Calculated properties

PBEsol predicts that Ga2MnGeTe5 (space group P3m1) (remark: doubtful: it includes the strain energy of another functional's geometry) has a formation enthalpy of -0.14 eV per atom. PBEsol gives TiPt7Si5Ge3 (space group Pm, monoclinic) a unit-cell edge length a of 6.048 angstrom, a lattice constant b of 3.637 angstrom, a unit-cell parameter c of 11.22 angstrom, a theoretical density of 11.91 g cm⁻³, a mean NN distance of 2.457 angstrom and a lattice angle β of the conventional cell of 90.00 deg. r2SCAN predicts that ZrNbN2 (space group P4/mmm, tetragonal) (uniaxial ε_[110] = -3%, ε⊥ = 0) has a calculated E_gap of 0.00 eV. PBE predicts that Sr2ZnP2 (space group Ibam, orthorhombic) has a conduction-band effective mass of 0.64 mₑ. PBEsol gives monoclinic HfO2 (space group P21/c) (+3% biaxial strain in the (001) plane) a cell volume per atom of 11.8 A^3/atom. As measured, unstrained HfO2 (P21/c) has a volume of 11.53 Å³/atom (diffraction). MACE-MPA-0 (machine-learned potential) gives a two-dimensional (2D) nanosheet of SnSeTe (remark: without LO-TO splitting) a highest optical phonon frequency at Γ of 193 cm-1. rigid-ion Morse (force field) predicts that GeSi2O6 (space group C2, monoclinic) (uniaxial ε_[100] = +2.4%, ε⊥ = 0) has a strain energy Es of 1.828 meV per atom and a uniaxial normal stress (compression negative) of 1.837 GPa. r2SCAN gives ordered Zr0.2Ti0.8N (space group R-3m, rhombohedral) a density of states within about 0.2 eV of the Fermi energy of 0.415 states/eV per atom.